Calculated properties

According to r²SCAN, Ti2CS MAX phase has a modulus of rigidity (G) of 141 GPa and a Young's modulus of 338 GPa. In experiments on Ti2CS (P63/mmc), the shear modulus is 128 GPa (hexagonal MAX phase, polycrystal, 298 K, sound velocities) and the Young's modulus is 290 GPa (211 MAX phase).

At the r²SCAN level, V2AlC MAX phase shows a modulus of rigidity (G) of 139 GPa and a Young's modulus of 333 GPa. When it is measured, the shear modulus is 116 GPa (polycrystal, ultrasonic speeds of sound) and the Young's modulus is 235 GPa.